Simulation summary

r2SCAN predicts that RhAl<sub>2</sub> in Fm-3m, cubic (on the lattice of PtAl2) has a ⟨d<sub>NN</sub>⟩ of 2.555 Å and an average nearest-neighbor distance at the 8-coordinate Rh site of 2.555 Å. GFN1-xTB (tight binding) gives CdZnGa4O8 in F-43m a bulk modulus B of 87 GPa. r2SCAN predicts that L12 NbZn3 in Pm-3m has a bulk modulus B of 135 GPa. LDA predicts that NiAg in P-6m2, hexagonal has a N(E<sub>F</sub>) of 0.883 states/eV per atom, a mean Fermi velocity ⟨v<sub>F</sub>⟩ of 3.455 10⁵ m/s, a Hill-averaged shear modulus G<sub>H</sub> of 59.31 GPa, a VRH Young's modulus of 160.4 GPa, an elastic stiffness c11 of 278.7 GPa and an elastic stiffness c12 of 156.7 GPa. r2SCAN gives FePt<sub>2</sub> in I4/mmm, tetragonal a min. optical phonon freq. at Γ (imag. as negative) of 82.40 cm^-1. PBE gives a 2D slab of InGe<sub>2</sub>SbS<sub>5</sub> a ΔE<sub>f</sub> of -0.3 eV atom⁻¹. SevenNet-0 (machine-learned potential) gives Zr<sub>2</sub>TaC in P6<sub>3</sub>/mmc, hexagonal a Hill-averaged shear modulus G<sub>H</sub> of 25.88 GPa, a VRH Young's modulus of 73.47 GPa, an elastic stiffness c11 of 230.8 GPa, an elastic stiffness c12 of 127.8 GPa, an elastic stiffness c13 of 114.3 GPa and an elastic stiffness c33 of 201.5 GPa. HSE06@PBE gives Zn2SSe in R3m (at 1 GPa) a calculated minimum vertical band gap of 2.658 eV. LDA (VWN) predicts that NiAs-type CrTe (+1.8% shear strain between [1-100] and [0001]) has a net spin moment of 1.9 μB/atom. As measured, unstrained CrTe (P63/mmc) has a saturation moment per atom of 1.25 μB. PBE predicts that AlPb2TaO6 in Pmm2 (on the lattice of ScPb2TaO6) (remark: doubtful) has a conduction-band effective mass of 0.41 m₀. HSE06@PBE gives BaPbZr<sub>2</sub>O<sub>6</sub> in Pmm2, orthorhombic (-1% biaxial strain in the (001) plane) a calculated band-gap energy of 5.0 eV. rev-vdW-DF2 predicts that a 2D slab of PbO (+0.5% uniaxial strain along a shortest lattice vector) has a conduction band minimum below the vacuum level of 2.1 eV. PET-OMat-S (machine-learned potential) predicts that NaLiIn<sub>2</sub>Se<sub>4</sub> in C222<sub>1</sub>, orthorhombic has a ΔE<sub>f</sub> of -0.8 eV atom⁻¹. rev-vdW-DF2 gives a 2D slab of MoTaSe<sub>4</sub> a work function of 5.6 eV. HSE06 gives a 2D slab of Al<sub>2</sub>TeSe (on the lattice of Ga2TeSe) (remark: doubtful) a conduction band minimum below the vacuum level of 3.4 eV. LAK gives InSb in P-6m2, hexagonal an atomic volume of 29 Å³/atom. Measurements on InSb (F-43m) find a volume of 34.12 Å³/atom (diffraction). PBEsol predicts that NiCu in P-6m2 (remark: doubtful) has a net spin moment of 0.1 μB/atom. LDA predicts that HgZn<sub>2</sub>SeTe<sub>2</sub> in I-4m2, tetragonal (remark: doubtful: the gap is so narrow that the bands may be inverted) has an orientationally averaged effective hole mass (harmonic average) of 0.062 m₀. LDA gives Ge<sub>4</sub>S<sub>2</sub>SeTe in Pm, monoclinic a conduction-band effective mass of 0.21 m₀. PET-OMat-S (machine-learned potential) gives MgHg<sub>3</sub>S<sub>3</sub>Se in R3m, rhombohedral an elastic stiffness c44 of 14.47 GPa. GW (G₀W₀@PBE) gives PbGePBr in Pmn21 a calculated minimum vertical band gap of 1.320 eV. PET-OMAD-S (machine-learned potential) gives WAsSe<sub>4</sub> in I4<sub>1</sub>/a, tetragonal an elastic stiffness c11 of 106.0 GPa, an elastic stiffness c12 of 54.43 GPa, an elastic stiffness c13 of 70.76 GPa, an elastic stiffness c33 of 139.7 GPa and an elastic stiffness c44 of 7.36 GPa. PBE+D3(BJ) predicts that Ga<sub>2</sub>Se<sub>2</sub>Te in R3m, rhombohedral has a ΔE<sub>f</sub> of -0.3 eV atom⁻¹. r2SCAN gives Mn3TlO4 in Fm-3m a net spin moment of 1.5 μB/atom.